First-principles data

Compound; Symmetry; Method; Remark; Result; measured
Cr2GeC MAX phase; P63/mmc, hexagonal; HSE06+D3; -; spin moment of Cr 2.30 μB; -
Cr; Im-3m; HSEsol; -; spin moment of Cr 3.06 μB; ordered moment 0.6 μB (bcc, for Cr, maximum of spin density wave)
rock-salt CrN; Fm-3m; DFT (PBEsol); -; spin moment of Cr 1.87 μB; ordered moment 2.4 μB (for Cr, in the orthorhombic phase below the Néel point, by neutron diffraction)
1T-CrTe2; -; B3LYP; -; spin moment of Cr 3.22 μB; -
Cr2AlC MAX phase; P63/mmc, hexagonal; rVV10; -; "spin moment of Cr 0.53 μB; spin moment of C 0.02 μB"; -
CrB; Cmcm, orthorhombic; vdW-DF-cx; -; spin moment of Cr 0.00 μB; -
Cr2(SO4)3; R-3, rhombohedral; PBE+D3; D3 may have made this false; spin moment of Cr 2.40 μB; -
CrF3; R-3c, rhombohedral; OFR2; -; spin moment of Cr 2.31 μB; ordered moment 3 μB (rhombohedral VF3 type, for Cr, neutron diffraction)
CaTi2O4-type MgCr2O4; -; revPBE+D3; -; spin moment of Cr 2.26 μB; MgCr2O4 (phase not stated): ordered moment 2.63 μB (for Cr, 4.2 K)
Cr2SiO4; Fddd, orthorhombic; r2SCAN+D3; D3 may have made this false; spin moment of Cr 2.87 μB; -
delafossite PdCrO2; -; DFT (PBE); -; spin moment of Cr 2.22 μB; ordered moment 2.2 μB (delafossite, single crystal, for Cr, 2 K, single-crystal neutron diffraction)
CrSb2; Pnnm; vdW-DF-cx; -; spin moment of Cr 2.54 μB; ordered moment 1.94 μB (marcasite/loellingite type, for Cr, 4 K, neutron diffraction)